Computed values

formula & space group & system & theory & remark & result & measured \\
\hline
rhombohedral PbS$_{2}$Sn & R$\bar{3}$m, rhombohedral & +0.5% biaxial strain in the (11-20) plane & PBEsol0 & doubtful: the step to a band edge, which was taken from another method's bands, may not hold here & calculated band gap 0.00 eV & unstrained PbS2Sn (Pnma): optical gap 1.05 eV \\
monoclinic As$_{3}$In$_{4}$Sb & Cm, monoclinic & - & PET-OMAD-S (machine-learned potential) & - & energy of formation -0.15 eV/atom & - \\
cubic MgNb$_{3}$ & Pm$\bar{3}$n, cubic & - & PET-OMAD-S (machine-learned potential) & without LO-TO splitting & top optical phonon 300 cm-1 & - \\
rhombohedral ClLiPY & R3m, rhombohedral & +2.25% biaxial strain in the (0001) plane, other dimensions held & LDA & - & calculated smallest direct gap 2.321 eV & - \\
Cd4HgTe5 & I-4 & - & PBEsol & - & shear modulus (Hill average) 14.13 GPa; Young's modulus (Hill average) 38.08 GPa; elastic constant C11 56.94 GPa; elastic constant C12 31.76 GPa; elastic constant C13 35.86 GPa & - \\
orthorhombic BrGe$_{2}$N & Pmn2$_{1}$, orthorhombic & - & rev-vdW-DF2 & - & density 5.135 g/cm³; mean distance to the nearest neighbour 2.177 Å; lattice constant a 3.464 Å; lattice constant b 10.63 Å; lattice constant c 4.201 Å; mean distance from the Br site to its 2 nearest neighbours 2.668 Å & - \\
cubic FeNi & Pm$\bar{3}$m, cubic & - & rSCAN & - & net moment 1.91 μB/atom & FeNi (alloy, Fm-3m): saturation moment per atom 1.64 μB (magnetic induction) \\
hexagonal Au$_{2}$In & P6$_{3}$/mmc, hexagonal & - & r2SCAN & - & density of states within about 0.2 eV of the Fermi level 0.233 states/eV per atom & - \\